First-principles data

We ran B1WC on C7H5N (Pc) and found that its theoretical smallest direct gap is 4.740 eV.
When Ag2CdSiSe2Te2 (No. 42) (+2% biaxial strain in the (001) plane, other dimensions held) is calculated with HSE06, the theoretical smallest direct gap is 0.949 eV, the energy relative to the unstrained cell is 6.376 meV/atom and the mean in-plane stress, positive in tension is 1.814 GPa.
We ran LDA on SbPbF7 (No. 2) and found that its theoretical smallest direct gap is 3.859 eV.
We ran mTASK on C8H6N2O2S4 (No. 2) (at 1.5 GPa) and found that its theoretical smallest direct gap is 1.714 eV.
When C22H18N4O6S2 (No. 14) is calculated with rMGGAC, the theoretical smallest direct gap is 1.792 eV.
We ran TM on Pd2SnS6 (No. 12) and found that its theoretical smallest direct gap is 0.907 eV.
We ran HSE06 on Cs2YScSe4 (No. 164) (+2.4% biaxial strain in the (11-20) plane) and found that its theoretical smallest direct gap is 2.979 eV, its energy relative to the unstrained cell is 8.406 meV/atom and its mean in-plane stress, positive in tension is 1.810 GPa.
When GaAlAs2 (Pmc21) is calculated with HSE06, the theoretical smallest direct gap is 1.854 eV.
When ordered Cs0.5Na0.5Br (No. 129) (-1.5% biaxial strain in the (001) plane) is calculated with PBEsol, the theoretical smallest direct gap is 4.047 eV.
As measured, SrCl2 (Fm-3m) has a band gap of 7.5 eV. When SrCl2 (P-3m1) is calculated with evGW0@r²SCAN, the theoretical smallest direct gap is 8.409 eV.
As measured, unstrained CdSiAs2 (chalcopyrite, I-42d) has a band gap of 1.6 eV (298 K). When chalcopyrite CdSiAs2 (No. 122) (-2.25% biaxial strain in the (100) plane, other dimensions held) is calculated with revM06, the theoretical smallest direct gap is 2.882 eV.
We ran HSE06+D3(BJ) on PoSbBr (No. 156) and found that its theoretical smallest direct gap is 0.513 eV and its hole mass (harmonic mean over directions) is 0.139 m_e.
We ran r²SCAN+D3(BJ) on octafluoronaphthalene (C10F8) (+2.4% uniaxial strain along [010]) and found that its theoretical smallest direct gap is 3.302 eV.
When C8H6O2 (P21/c) is calculated with DD-r²SCANH, the theoretical smallest direct gap is 5.312 eV.
When CrRuP (No. 62) is calculated with HSE06, the theoretical smallest direct gap is 0.555 eV, the largest spin moment on one atom is 3.452 μB and the median energy of the optical transitions is 2.406 eV.
We ran HSE06 on Na2InScSe4 (No. 82) (on the lattice of Na2InGaSe4) and found that its theoretical smallest direct gap is 3.598 eV.
When Cs2InBiI6 (No. 225) (+3% biaxial strain in the (111) plane) is calculated with HSE06, the theoretical smallest direct gap is 1.158 eV, the energy relative to the unstrained cell is 3.652 meV/atom and the mean in-plane stress, positive in tension is 0.371 GPa.
We ran r2SCAN on Ba2ZnAsBi (No. 11) and found that its theoretical smallest direct gap is 0.547 eV.
When ordered HfSe1.25S0.75 (No. 6) (Pm order with 46% unlike pairs) is calculated with AK13, the theoretical smallest direct gap is 1.285 eV.
When P2OS2 (No. 12) is calculated with r²SCAN+D4, the theoretical smallest direct gap is 1.465 eV.
We ran PBEsol on FrCs2Ag3Sb2 (R-3m) and found that its theoretical smallest direct gap is 1.320 eV.
Measurements on WS2 (P63/mmc) at ambient pressure find a smallest direct gap of 1.97 eV (spectroscopic ellipsometry). When WS2 (No. 187) (at 0.5 GPa) is calculated with GFN1-xTB (tight binding) (remark: doubtful: it relaxed to a cell whose proportions differ from the given one's by over 8%), the theoretical smallest direct gap is 2.183 eV.
When BaAuN (No. 15) is calculated with HSE12s, the theoretical smallest direct gap is 0.792 eV.
When HfZrS2Se2 (No. 10) is calculated with LDA, the theoretical smallest direct gap is 0.547 eV.
When Zr2N2O (No. 139) (+3% biaxial strain in the (100) plane, other dimensions held) is calculated with DSH, the theoretical smallest direct gap is 3.614 eV.
We ran LDA on GeSnO3 (No. 160) and found that its theoretical smallest direct gap is 2.683 eV.
When MgCdZnHgTe4 (No. 25) (+2% uniaxial strain along [010], other dimensions held) is calculated with mBJ, the theoretical smallest direct gap is 1.434 eV.
We ran r²SCAN+rVV10 on GaCl2 (No. 8) and found that its theoretical smallest direct gap is 4.192 eV.
We ran TPSS on Cs2Ag2ZrSe4 (No. 21) and found that its theoretical smallest direct gap is 2.375 eV.
We ran HISS+SOC on KZn2I5 (C2) and found that its theoretical smallest direct gap is 4.089 eV and its hole mass (harmonic mean over directions) is 0.817 m_e.
We ran HSE06+D3(BJ) on PdNb2S6 (C2/m) (+2% uniaxial strain along [010]) (remark: doubtful) and found that its theoretical smallest direct gap is 0.740 eV.
When LaCuF4 (P4/mmm) is calculated with HSE06, the theoretical smallest direct gap is 3.166 eV.